{"formula": "P2Se", "sg": "P21/m", "xc": "rVV10", "remark": "without LO-TO splitting", "highest Γ-point phonon frequency [cm-1]": 437}
{"formula": "Hf2NbIn", "sg": "Cmmm", "xc": "PBEsol", "calculated Eg [eV]": 0.0}
{"formula": "ZnV2O6", "sg": "Amm2", "case": "+2% biaxial strain in the (001) plane", "experiment": "unstrained ZnV2O6 (C2/m): smallest direct gap 2.6 eV (powder, diffuse reflectance)", "xc": "EV93", "calculated lowest direct band-gap energy E_dir [eV]": 1.857}
{"formula": "Ga2Al4P5As", "sg": "P3m1", "xc": "PBEsol", "S-wave velocity of the polycrystalline material [km/s]": 3.824, "Debye temperature from elastic constants [K]": 460.9}
{"formula": "Y2Co3Ge", "sg": "R-3m", "xc": "HSE12", "calculated Eg [eV]": 0.0}
{"formula": "BaSF", "sg": "C2/m", "experiment": "volume 22.68 Å³/atom (293 K, diffraction)", "xc": "r2SCAN", "atomic volume [Å^3/atom]": 23}
{"formula": "CaZn", "sg": "Pm-3m", "xc": "r2SCAN", "atomic volume [Å^3/atom]": 24}
{"formula": "rock-salt InN", "sg": "Fm-3m", "case": "-1.5% uniaxial strain along [110]", "xc": "SevenNet-l3i5 (machine-learned potential)", "minimum optical phonon frequency ω_min at the Γ point (imaginary modes negative) [cm-1]": 235.8}
{"formula": "Hf4InB2P", "sg": "P-6m2", "xc": "MACE-MPA-0 (machine-learned potential)", "minimum optical phonon frequency ω_min at the Γ point (imaginary modes negative) [cm-1]": 56.48}
{"formula": "CsScTe2", "sg": "C2/c", "xc": "GAM", "remark": "doubtful: it includes the strain energy of another functional's geometry", "formation energy per atom [eV/atom]": -0.9}
{"formula": "CuIn3Sb2Te2", "sg": "P-4m2", "case": "-1% uniaxial strain along [100]", "xc": "SCAN", "calculated Eg [eV]": 0.0}
{"formula": "La2RhZnC", "sg": "P4/mmm", "xc": "PBEsol", "incompressibility [GPa]": 94}